CdO (cadmium oxide) in F-43m, No. 216, (110) slab, thickness t = 10.6 Å by DFT (r2SCAN) => computed band gap 0.6 eV [experiment: bulk CdO (Fm-3m): band gap 0.8 eV]
SrAs2O6 in P-31m, No. 162 by DFT-PBEsol => lattice constant a 4.921 Å, lattice constant c 5.429 Å, density 4.862 g/cm³, mean distance to the nearest neighbour 1.935 Å, shortest distance between two atoms 1.863 Å [experiment: a = 4.85, c = 5.41 Å (PbSb2O6 type)]
In2GaAlN4 in Pm, Cd substituting for Al, 1 in 4 by RPBE => computed widest gap near the Fermi level 0.633 eV, computed gap between filled and empty levels 0.000 eV
ordered Hf0.2Ti0.8N in I4/m, No. 87, (001) slab, thickness t = 4.3 Å by DFT (r2SCAN) => work function 2.4 eV
rutile HfO2 in P42/mnm, (100) surface, 4.8 Å film by HSE06@PBE => computed smallest direct gap 6.162 eV [experiment: bulk HfO2 (monoclinic, P21/c): smallest direct gap 5.61 eV (powder, 300 K, diffuse reflectance)]
TiHf2N3 in P-3m1, No. 164 by DFT-PBE => volume 11 Å³/atom
Al2SrSi2 in P-3m1, No. 164, (11-20) slab, thickness t = 4.2 Å by PBE+D4 => ionization potential 4.1 eV
ordered MoSSe0.5Te0.5 in P3m1, No. 156, neutral S on the Se site (SSe), biaxially strained by -3% in the (0001) plane, supercell of 24 atoms, pure-element chemical potentials by r²SCAN+rVV10 (remark: doubtful: it includes the strain energy of another functional's geometry) => formation energy -0.6 eV
FeSe in P4/nmm, sheet, 4 layers by rev-vdW-DF2 (remark: doubtful) => mean distance to the nearest neighbour 2.300 Å, height between the outermost atoms 19.33 Å, mean spacing of the layers 5.504 Å
SnTiSr2O6 in I4/m, No. 87 by MACE-MPA-0+D3(BJ) (machine-learned potential) => formation energy -2.9 eV/atom
Hg2K in Imma, No. 74, (110) slab, thickness t = 4.3 Å by DFT (r2SCAN) => mean distance to the nearest neighbour 3.238 Å, distance between the film's outermost nuclei 3.394 Å, shortest distance between two atoms 3.090 Å
TaSi2 (tantalum disilicide), (001)-cut slab, ca. 9 Å thick, outermost tantalum exchanged for hafnium by revPBE => density of states within about 0.2 eV of the Fermi level 0.516 states/eV per atom
CrB-type YSi in Cmcm, (100) surface, 6.4 Å film by PET-OMAD-S (machine-learned potential) => surface energy 1.6 J/m2
CrWO4 in P-421m, No. 113, neutral Li interstitial (Li_{i}), 24-atom supercell, elemental reference states by DFT-PBEsol => formation energy -0.9 eV
ordered TiSi0.5Ge0.5, (010)-cut slab, thickness t ≈ 7 Å (ordered-cell indices), Pd substitution at the outermost Ge sites by DFT-PBEsol => work function 4.1 eV
NaLiTaNbO6 in C2, neutral Cu interstitial, 30-atom cell by DFT-PBE => largest shift of a host atom 0.141 Å
zincblende cadmium selenide, (110) slab, thickness t = 8.8 Å by DFT (r2SCAN) => surface energy 0.4 J/m2
Na2FeCdAs2 in P-4m2, (001) surface, 21.6 Å film by DFT-PBEsol => computed band gap 0.0 eV
Cd4ZnS3Se2 in Imm2 by DFT (LDA) => electron effective mass 0.08 m_e
Ti3Sb in Pm-3n, Cd substituting for Sb, 25% Cd by DFT-PBE (remark: doubtful: the average over energy may be far from the value at the Fermi level itself, and can even change the other way) => density of states within about 0.4 eV of the Fermi level 1.409 states/eV per atom
AlIn2N3 in Cm, No. 8, neutral N vacancy defect (VN) (site 3 of 6), 24-atom supercell, elemental reference states by r²SCAN+D4 (remark: doubtful: it includes the strain energy of another functional's geometry) => formation energy 3.5 eV
MgAl2 in Cmmm, (010) surface, 6.3 Å film by EAM (force field) => surface energy 0.7 J/m2
PtZrSi2 in Pmma, No. 51 by DFT-PBE => density of states within about 0.4 eV of the Fermi level 0.512 states/eV per atom
ordered Mg0.8Zn0.2O in R-3m, No. 166, Li-for-Mg substitution (LiMg) (site 2 of 2), 1/16 substitution by DFT-PBE (remark: doubtful: it includes the strain energy of another functional's geometry) => substitution energy 3.3 eV